First-principles data

LuLaTa2O8 (P2) by r2SCAN meta-GGA -> volume 12.9 Å³ per atom
BP (P-6m2), (0001) plane strained biaxially by -1% by rev-vdW-DF2 -> volume 15.6 Å³ per atom; vs expt.: unstrained BP (F-43m): volume 11.77 Å³/atom (diffraction)
fcc CrH2 by DFT (PBE) (remark: not the ground state) -> volume 5.8 Å³ per atom
hexagonal close-packed Zr, (0001) plane strained biaxially by -1.2% by DFT-LDA -> volume 21.6 Å³ per atom; vs expt.: unstrained Zr (P63/mmc): volume 23.28 Å³/atom (diffraction)
In2GeHfO7 (Cm), (001) plane strained biaxially by +1.5% by DFT (PBE) -> volume 15.0 Å³ per atom
Ca2TiSiO6 (Fm-3m) by rigid-ion Morse (force field) -> volume 10.5 Å³ per atom; vs expt.: volume 10.17 Å³/atom (diffraction)
Sn3S5Se (P3m1), -1% [11-20] uniaxial strain by PBE+D3 -> volume 23.8 Å³ per atom
Li4Cl3Br (C2/m), (010) plane strained biaxially by -2.4% by DFT (PBE) -> volume 17.4 Å³ per atom
CsSnI2Br perovskite (P4/mmm) by PET-MAD-S 1.6 (machine-learned potential) -> volume 45.1 Å³ per atom
Ta2O5 (Pmmn), (001) plane strained biaxially by -0.5% by PET-OMAD-S (machine-learned potential) -> volume 13.7 Å³ per atom; vs expt.: unstrained Ta2O5 (Pmmm): volume 12.73 Å³/atom (diffraction)
NbP (P63/mmc), initial structure: NiAs type by RPBE -> volume 16.2 Å³ per atom
ZnPbPAs (P3m1) by DFT (PBEsol) -> volume 24.7 Å³ per atom
InSn (R-3m) by revTPSS -> volume 25.9 Å³ per atom
CoNi4Si10 (C2/m), +1.5% [010] uniaxial strain by MACE-MPA-0 (machine-learned potential) -> volume 13.4 Å³ per atom
yavapaiite-type BaMoP2O8, (001) plane strained biaxially by +2% by DFT (PBEsol) -> volume 14.6 Å³ per atom; vs expt.: unstrained BaMoP2O8 (C2/m): volume 14.06 Å³/atom (diffraction)
Li3Zn (Fm-3m) by vdW-DF2 -> volume 15.9 Å³ per atom
WMo2 (Fmmm) by PET-OMat-S (machine-learned potential) -> volume 15.9 Å³ per atom
TaAs2 (C2/m) by PET-OMat-S (machine-learned potential) -> volume 18.4 Å³ per atom
IrPtGeSi (Pmn21) by SevenNet-0 (machine-learned potential) -> volume 15.6 Å³ per atom
MnFe3 (P4/mmm) by MACE-MPA-0 (machine-learned potential) -> volume 11.5 Å³ per atom
Ca2TiPbO6 (P4/mmm) by DFT (PBE) -> volume 13.7 Å³ per atom
Li6NBr3 (Fm-3m), at 4 GPa by DFT (PBE) -> volume 16.2 Å³ per atom; vs expt.: Li6NBr3 (Fm-3m) at ambient pressure: volume 17.59 Å³/atom (diffraction)
monoclinic AlNbO4, +0.5% [001] uniaxial strain by CHGNet 0.3.0 (machine-learned potential) -> volume 12.3 Å³ per atom
MnSnO3 (R3c), at 2.5 gigapascals by DFT (PBEsol) -> volume 11.6 Å³ per atom; vs expt.: MnSnO3 (R-3) at ambient pressure: volume 12.02 Å³/atom (diffraction)